Simulation summary

compound & space group & theory & computed E$_g$ (direct) [eV] & observed \\
\hline
rhombohedral ZnGaInO$_4$ & R3m, no. 160 & DFT-LDA & 1.155 & ZnGaInO4 (R-3m): band gap = 3.27 eV (powder, optical gap) \\